First-principles data

| Crystal | Symmetry | System | Functional | Remark | Result | expt. |
|---|---|---|---|---|---|---|
| TiNbRu2 | P4/mmm | - | MACE-MPA-0 (machine-learned potential) | - | B0 221 GPa | - |
| CuBiO₂ | P3m1 | at 4 GPa | mBJ | doubtful | hole effective mass (harmonic mean over directions) 3.155 m0 | - |
| MoReSn2S8 | Pmm2 | +0.5% uniaxial strain along [001] | rev-vdW-DF2 | - | density of electronic states g(E) within roughly 0.4 eV on either side of the Fermi level 0.342 states/eV per atom; E_strain 0.171 meV per atom; uniaxial stress (+ tensile, − compressive) 0.564 GPa | - |
| K₃RbSeTe₄ | Imm2 | - | PBE0 | - | calculated E_gap 1.80 eV | - |
| TeBr₂ | P4₂/mnm | - | PBEsol+D3(BJ) | - | effective mass of electrons 0.40 m0 | - |
| PbSn | R3̄m | +3% biaxial strain in the (10-10) plane | r2SCAN | - | mean atomic volume 29.9 Å^3/atom | - |
| MnFeCo₂Ni₄ | P4̄m2 | on the lattice of MnFeNi4Pt2 | r2SCAN | - | magnetic moment 1.71 μ_B/atom | - |
| rocksalt ZnO | Fm3̄m | - | PBE+D3(BJ) | - | mean atomic volume 9.9 Å^3/atom | ZnO (P63mc): volume 11.80 Å³/atom (diffraction) |
| Ti₂SnSiO₈ | Pmmm | - | SevenNet-0 (machine-learned potential) | - | mean atomic volume 10.6 Å^3/atom | - |
| SnSiO4 | Cmmm | +2% biaxial strain in the (001) plane | rigid-ion Morse (force field) | - | mean atomic volume 10.3 Å^3/atom | - |
| LiPd₂FeO₄ | C2/m | +3% biaxial strain in the (010) plane | PBEsol | - | mean atomic volume 10.5 Å^3/atom | - |
| Mg2SiO4 | P-3m1 | +1% uniaxial strain along [0001] | MACE-MPA-0 (machine-learned potential) | - | lowest zone-centre optic mode frequency (negative when imaginary) 135.5 cm^-1 | - |
| pretulite (ScPO₄) | - | +1% biaxial strain in the (001) plane | PBEsol | without LO-TO splitting | highest Γ-point phonon frequency 1047 cm^-1 | - |
| Al₃PAsBi | Imm2 | - | LDA | - | mean atomic volume 24.0 Å^3/atom | - |
| NbMo₂ReS₈ | P6̄m2 | -1.5% biaxial strain in the (0001) plane | PBE+D3(BJ) | - | (0001) out-of-plane strain 0.541 % | - |
| HfGeSi₂O₈ | Imm2 | - | SevenNet-l3i5 (machine-learned potential) | - | mean atomic volume 9.6 Å^3/atom | - |
| cubic perovskite SrRuO₃ | - | at 10 GPa | PBE | - | density of electronic states g(E) within roughly 0.2 eV on either side of the Fermi level 0.545 states/eV per atom; spin polarization ratio near the Fermi energy 4.74 %; largest on-site spin moment 0.761 μ_B | SrRuO3 (Pnma) at ambient pressure: ordered moment 1.4 μB (for Ru, neutron powder diffraction) |
| TaNb₂N₃ | P6̄m2 | +1.5% biaxial strain in the (0001) plane | PET-OMat-S (machine-learned potential) | - | E_strain 10.85 meV per atom; avg. in-plane stress (+ = tension) 10.13 GPa | - |
| SrAl₂HfO₆ | R32 | - | PBEsol | - | formation energy -3.08 eV per atom | - |
| YGa₄BN₆ | P3m1 | - | rSCAN | - | hole effective mass (harmonic mean over directions) 1.128 m0 | - |
| YAlN₂ | R3̄m | - | SCAN | - | effective mass of electrons 0.34 m0 | - |
| Pb₃ZrTi₂O₉ | Cmmm | - | PBEsol | - | hole effective mass (harmonic mean over directions) 0.464 m0 | - |
| CoNiAl₂ | P4/mmm | +1.2% biaxial strain in the (100) plane | EAM (force field) | - | E_strain 2.266 meV per atom; avg. in-plane stress (+ = tension) 2.619 GPa | - |
| CdZnSSe | Pmm2 | -0.8% uniaxial strain along [001] | Stillinger-Weber (force field) | - | mean atomic volume 23.7 Å^3/atom | - |
| In₂Ga₂SiO₈ | C2/m | - | PBE | - | hole effective mass (harmonic mean over directions) 3.876 m0 | - |
| L10 PdZn | P4/mmm | - | MS2 | - | mean atomic volume 13.7 Å^3/atom | volume 14.06 Å³/atom (diffraction) |
| WMoN₂ | Pmm2 | +1.5% uniaxial strain along [010], other dimensions held | r2SCAN | without LO-TO splitting | highest Γ-point phonon frequency 579 cm^-1 | - |
| PdNb₂S₃Se₃ | Cm | -1.6% uniaxial strain along [010] | PBE+D3(BJ) | - | density of electronic states g(E) within roughly 0.2 eV on either side of the Fermi level 0.191 states/eV per atom; E_strain 2.675 meV per atom; uniaxial stress (+ tensile, − compressive) -2.411 GPa | - |
| Y₂Zr₃Al₃ | Amm2 | +2% biaxial strain in the (010) plane | PBE | - | density of electronic states g(E) within roughly 0.2 eV on either side of the Fermi level 0.867 states/eV per atom; E_strain 3.405 meV per atom; avg. in-plane stress (+ = tension) 1.354 GPa | - |
| Ga₃AlAs₄ | I4̄2m | +0.5% biaxial strain in the (100) plane | HSE06@PBE | - | calculated E_gap 1.51 eV | Ga0.75Al0.25As (alloy, F-43m): band gap 1.81 eV (film, 300 K, direct, reflectivity) |
| InScAl2Se6 | Cm | - | MACE-MPA-0+D3(BJ) (machine-learned potential) | - | formation energy -0.94 eV per atom | - |
| LaYTe₆ | - | two-dimensional structure, +3% biaxial strain in its plane | WC | doubtful | electron work function 5.48 eV | - |